DFT results

r2SCAN+rVV10 gives LiK3P2O7 in C2221 a compression modulus of 47 GPa.
r2SCAN+rVV10 predicts that Al6Cd4O13 in I-43m has a compression modulus of 119 GPa.
r²SCAN predicts that Cd7Pt4Sr3 in Immm has a compression modulus of 59 GPa.
r²SCAN predicts that RuCa6O8 in Fm-3m has a compression modulus of 113 GPa.
r²SCAN predicts that MgY2Si2 in P4/mbm has a compression modulus of 81 GPa.
r²SCAN gives Fe17Ho2C3 in R-3m a compression modulus of 155 GPa.
r2SCAN+U predicts that CrLiNaO4 in Cmcm has a compression modulus of 49 GPa.
r²SCAN gives Zn2HgS3 in Cc a compression modulus of 71 GPa.
r²SCAN predicts that V3W5 in P4/mmm has a compression modulus of 274 GPa.
As measured, V2O3 (α-Al2O3 type (trigonal), R-3c) has a bulk modulus of 168.3 GPa (single crystal, 273 K, adiabatic, Hill average, ultrasonic pulse). r2SCAN+U predicts that V2O3 in C2/c has a compression modulus of 216 GPa.
r²SCAN predicts that ordered Mg0.75Cd0.25S in Pmn21 has a compression modulus of 60 GPa.
r2SCAN+rVV10 gives RhV6Si in Pm-3 a compression modulus of 223 GPa.
r²SCAN predicts that Ru3Ge7 in Im-3m has a compression modulus of 147 GPa.
r2SCAN+U predicts that MnGe2O6 in P42/mnm has a compression modulus of 251 GPa.
r²SCAN gives Al4Fe5 in I4/mmm a compression modulus of 137 GPa.
r²SCAN predicts that Sc6GeSe5 in C2/m has a compression modulus of 84 GPa.
As measured, FeS2 (Pnnm) has a bulk modulus of 146.5 GPa (marcasite, 298 K, DAC XRD compression). r2SCAN+rVV10 predicts that marcasite FeS2 has a compression modulus of 161 GPa.
r²SCAN gives ZnMn2N in Cmcm a compression modulus of 104 GPa.
r2SCAN+U gives Fe3MnCa4O10 in P21/c a compression modulus of 135 GPa.
r2SCAN+U predicts that Cu3SiO5 in C2/m has a compression modulus of 123 GPa.
r²SCAN gives AgMgInSe3 in C2221 a compression modulus of 50 GPa.
r²SCAN predicts that Mg2Li7 in P-3m1 has a compression modulus of 18 GPa.
r2SCAN+rVV10 predicts that Nb2VB6 in P6/mmm has a compression modulus of 298 GPa.
r²SCAN predicts that Zn3Au2Ca in P6/mmm has a compression modulus of 91 GPa.
r²SCAN predicts that Al4Nb2Y in I4/mmm has a compression modulus of 120 GPa.
r2SCAN+rVV10 predicts that La3BaTe4 in Cmmm has a compression modulus of 52 GPa.
r²SCAN gives Hf3PN in Cmcm a compression modulus of 195 GPa.
r2SCAN+rVV10 gives Ti5Bi4Sr2O18 in Aea2 a compression modulus of 104 GPa.
Experimentally, YSb (Fm-3m) has a bulk modulus of 58 GPa (synchrotron powder X-ray diffraction under pressure). r²SCAN predicts that rocksalt YSb has a compression modulus of 64 GPa.
r²SCAN predicts that Al5CoFe4 in P4/mmm has a compression modulus of 144 GPa.
r²SCAN gives CrY2SbO7 in Imma a compression modulus of 193 GPa.
r2SCAN+rVV10 predicts that In2GeTe in I-42d has a compression modulus of 45 GPa.